Q: What does r2SCAN give for KNa$_5$H$_6$ (#12)?
A: The r2SCAN E$_g$ w/o SOC is 3.97 eV.

Q: What does r2SCAN give for tetragonal Rb2TiI2Cl4 (I4/mmm, tetragonal)?
A: The r2SCAN E$_g$ w/o SOC is 1.54 eV.

Q: What does r2SCAN give for C10H16Ga2 (P21/c)?
A: The r2SCAN E$_g$ w/o SOC is 3.62 eV.

Q: What does r2SCAN give for Rb$_3$KAs$_2$O$_5$ (#8)?
A: The r2SCAN E$_g$ w/o SOC is 3.87 eV.

Task: estimate the r2SCAN result for ScGeTaO$_6$ (#102).
Answer: r2SCAN E$_g$ w/o SOC 2.91 eV

Task: estimate the r2SCAN result for Cs$_2$Rb$_2$CdSb$_2$ (#166).
Answer: r2SCAN E$_g$ w/o SOC 1.05 eV

Q: What does r2SCAN give for La$_2$SnO$_5$ (#55)?
A: The r2SCAN E$_g$ w/o SOC is 2.83 eV.

Task: estimate the r2SCAN result for ZnInSnCl$_5$ (#15).
Answer: r2SCAN E$_g$ w/o SOC 3.21 eV

Q: What does r2SCAN give for langbeinite-type K$_2$Zn$_2$Be$_3$F$_{12}$?
A: The r2SCAN E$_g$ w/o SOC is 6.47 eV.

Q: What does r2SCAN give for BaYAlTe$_4$ (#11)?
A: The r2SCAN E$_g$ w/o SOC is 1.12 eV.

Task: estimate the r2SCAN result for CaB$_2$O$_4$ (#9).
Answer: r2SCAN E$_g$ w/o SOC 6.66 eV

Q: What does r2SCAN give for TlGeClF2 (P21/m)?
A: The r2SCAN E$_g$ w/o SOC is 3.76 eV.

Q: What does r2SCAN give for C$_9$H$_{20}$Br$_4$ClN (#82)?
A: The r2SCAN E$_g$ w/o SOC is 3.07 eV.

Q: What does r2SCAN give for Cs$_3$BaGe$_2$Br$_9$ (#164)?
A: The r2SCAN E$_g$ w/o SOC is 2.46 eV.

Task: estimate the r2SCAN result for Cs$_3$As$_2$F$_9$ (#164).
Answer: r2SCAN E$_g$ w/o SOC 3.93 eV

Task: estimate the r2SCAN result for RbNa$_2$ScCl$_6$ (#5).
Answer: r2SCAN E$_g$ w/o SOC 4.68 eV

Q: What does r2SCAN give for ScSeAt (Pmmn)?
A: The r2SCAN E$_g$ w/o SOC is 1.45 eV.

Task: estimate the r2SCAN result for meridianiite (MgSO$_4$·11H$_2$O).
Answer: r2SCAN E$_g$ w/o SOC 5.86 eV

Task: estimate the r2SCAN result for Li2AcBS4 (I-42m).
Answer: r2SCAN E$_g$ w/o SOC 2.28 eV

Task: estimate the r2SCAN result for In$_2$WO$_6$ (#136).
Answer: r2SCAN E$_g$ w/o SOC 2.04 eV

Task: estimate the r2SCAN result for K$_6$BaCl$_8$ (#225).
Answer: r2SCAN E$_g$ w/o SOC 5.98 eV

Q: What does r2SCAN give for AgCdInSe3 (Cm)?
A: The r2SCAN E$_g$ w/o SOC is 0.22 eV.

Q: What does r2SCAN give for BiO$_2$ (#26)?
A: The r2SCAN E$_g$ w/o SOC is 1.07 eV.
As measured, BiO2 (C2/c) has a band gap of 2.0 eV (powder).

Q: What does r2SCAN give for Na$_3$OI (#221)?
A: The r2SCAN E$_g$ w/o SOC is 2.83 eV.